First-principles data

formula	symmetry	case	theory	remark	result	experimental value
AlSb (aluminium antimonide)	-	W atom occupying an Al lattice site (WAl), substituted fraction x = 1/27	DFT-LDA	doubtful	M_tot per cell 0.239 μ_B; largest local spin magnetic moment μ_spin 0.171 μ_B	-
monoclinic Nb4Au intermetallic	C2/m, monoclinic	(001) facet, 16.2 Å thick film	r2SCAN+rVV10	-	γ_surf 2.53 J/m²	-
trigonal BaMgAu2Zn2 intermetallic	P-3m1, trigonal	(10-10) facet, 3.9 Å thick film	DFT (PBEsol)	-	work function 4.05 eV	-
rhombohedral Y2Hf3Zn2 intermetallic	R3m, rhombohedral	-	DFT (PBEsol)	-	density of states within about 0.4 eV of the Fermi energy 0.698 states/eV per atom	-
monoclinic Pb6S5Te(110) slab	P2/m, monoclinic	3.7 Å thick film	HSE06 hybrid DFT	-	E_vac − E_CBM 3.43 eV	-
orthorhombic NaHgPO4	Cmcm, orthorhombic	S atom occupying an O lattice site (SO) (site 2 of 2), substituted fraction x = 1/16	r2SCANh	-	theoretical largest spacing between adjacent energy levels near the Fermi level 2.056 eV; theoretical gap between the highest occupied and lowest unoccupied levels 2.056 eV	-
βII-lithium iron orthosilicate	-	Cu atom occupying a Fe lattice site (CuFe), substituted fraction x = 1/4	optB88-vdW	-	theoretical gap between the highest occupied and lowest unoccupied levels 0.000 eV	-
triclinic ZrSiP2	P1, triclinic	Te atom occupying a P lattice site (TeP) (next to 1 Si), substituted fraction x = 1/14	r2SCAN+SOC	-	density of states within about 0.4 eV of the Fermi energy 0.216 states/eV per atom	-
monoclinic TiGa2F8 (titanium gallium fluoride)	C2/m, monoclinic	-	r2SCAN meta-GGA	-	hole eff. mass (directional harmonic avg.) 1.256 mₑ	-
orthorhombic TaCoTe5 (tantalum cobalt telluride)	Cmcm, orthorhombic	atomically thin sheet, 2-layer	r2SCAN+rVV10	-	average distance from each atom to its closest neighbor 2.605 Å; thickness between the outermost atoms 11.20 Å; average interlayer spacing 6.584 Å	-
rock-salt SnTe	Fm-3m	Fe substituting for Sn, 1 in 16	SevenNet-l3i5 (machine-learned potential)	-	substitution energy 1.58 eV	-
tetragonal Ti5Zn4Al intermetallic	P4/mmm, tetragonal	(110) facet, 4.0 Å thick film	r2SCAN meta-GGA	-	γ_surf 1.66 J/m²	-
monoclinic Ga2Si2O7	P21/c, monoclinic	Al atom occupying a Ga lattice site (AlGa), substituted fraction x = 1/8	GW (G0W0@HSE06)	-	theoretical largest spacing between adjacent energy levels near the Fermi level 7.353 eV; theoretical gap between the highest occupied and lowest unoccupied levels 7.353 eV	-
tetragonal Ti5Se4 (titanium selenide)	I4/m, tetragonal	La atom occupying a Ti lattice site (LaTi) (7-fold site), with 20% lanthanum	r2SCAN meta-GGA	-	density of states within about 0.4 eV of the Fermi energy 0.883 states/eV per atom	-
hexagonal Ca2PdCuP2 (calcium palladium copper phosphide)	P-6m2, hexagonal	Zr atom occupying a Ca lattice site (ZrCa), substituted fraction x = 1/18	optB88-vdW	doubtful	density of states within about 0.4 eV of the Fermi energy 0.277 states/eV per atom	-
cubic HfRuCoAl intermetallic	F-43m, cubic	Ga atom occupying an Al lattice site (GaAl), substituted fraction x = 1/8	DFT (PBEsol)	-	density of states within about 0.4 eV of the Fermi energy 0.240 states/eV per atom	-
tetragonal MgAgCu intermetallic	P4/nmm, tetragonal	(001) facet, 10.0 Å thick film	r2SCAN+SOC	-	work function 4.06 eV	-
rhombohedral Ga3Al3B2P8	R3m, rhombohedral	-	PET-OMat-S (machine-learned potential)	-	formation energy from the elements -0.32 eV atom⁻¹	-
delafossite AgInO2	R-3m	Rh substituting for Ag, 1 in 7	HSE06 hybrid DFT	-	theoretical largest spacing between adjacent energy levels near the Fermi level 0.727 eV; theoretical gap between the highest occupied and lowest unoccupied levels 0.727 eV; M_tot per cell 2 μ_B	AgInO2 (R-3m): optical gap 2.1 eV (from a Tauc plot, at an unstated temperature, by diffuse reflectance, on a powder)
tetragonal Cd2Hg5Te7 (cadmium mercury telluride)	I-4m2, tetragonal	neutral missing Hg atom (VHg) (site 3 of 3), 28-atom simulation cell	DFT (PBEsol)	-	theoretical gap between the highest occupied and lowest unoccupied levels 0.000 eV	-
MgRh4In3	I4/mmm	neutral Rh vacancy, 32-atom cell, from the pure elements	r2SCAN+SOC	doubtful: it includes the strain energy of another functional's geometry	E_f 1.08 eV	-
Ba2TbNbO6	I4/m	(100) surface, 8.9 Å film	HSE06 hybrid DFT	-	magnetic moment per atom 0.60 Bohr magnetons per atom	-
In2Ga4As5Sb	Pm	Sn substituting for Ga (site 1 of 4), 1 in 8	HSE06 hybrid DFT	-	theoretical gap between the highest occupied and lowest unoccupied levels 0.000 eV	-
BaAu2O2	I41/amd	-	r2SCAN meta-GGA	-	theoretical largest spacing between adjacent energy levels near the Fermi level 1.968 eV; theoretical gap between the highest occupied and lowest unoccupied levels 1.968 eV	-
tetragonal TiTa2NbC4 (titanium tantalum niobium carbide)	P4/mmm, tetragonal	(110) facet, 4.4 Å thick film	HSE06 hybrid DFT	-	density of states within about 0.2 eV of the Fermi energy 0.288 states/eV per atom	-
alpha-V2O5	Pmmn	Mn substituting for V, 6.25% Mn	DFT (PBEsol)	-	M_tot per cell 2 μ_B; largest local spin magnetic moment μ_spin 1.343 μ_B	-
AuCr4GaS8	F-43m	Co substituting for Au, 1 in 4	HSE06 hybrid DFT	not the ground state	density of states within about 0.4 eV of the Fermi energy 0.082 states/eV per atom; M_tot per cell 50.01 μ_B; largest local spin magnetic moment μ_spin 2.906 μ_B	-
tetragonal Pb3Sn2SSe4(100) slab	I4/mmm, tetragonal	4.2 Å thick film	optB88-vdW	-	IP 4.83 eV	-
D019 Ti3In	P63/mmc	Co substituting for Ti, 1 in 18	PBEsol+DMFT	-	largest paramagnetic-state d-shell local moment at long times 1.006 μ_B; max. d-shell μ_inst 1.701 μ_B	-
orthorhombic Ba3Ti2SnO9 (barium titanium tin oxide)	Cmm2, orthorhombic	neutral Ba-on-Ti antisite defect (BaTi), 30-atom cell, chemical potentials of the pure elements	r2SCAN meta-GGA	-	E_f 8.82 eV	-
orthorhombic Rb2PdO2 (rubidium palladium oxide)	Cmc21, orthorhombic	Ba atom occupying a Rb lattice site (BaRb) (4-fold site), substituted fraction x = 1/12	DFT (PBEsol)	-	substitution energy -0.90 eV	-
tetragonal FeIn2Se4 (iron diindium tetraselenide)	I-4, tetragonal	Cu atom occupying a Fe lattice site (CuFe), substituted fraction x = 1/5	sX-LDA	doubtful	theoretical largest spacing between adjacent energy levels near the Fermi level 1.228 eV; theoretical gap between the highest occupied and lowest unoccupied levels 1.228 eV	-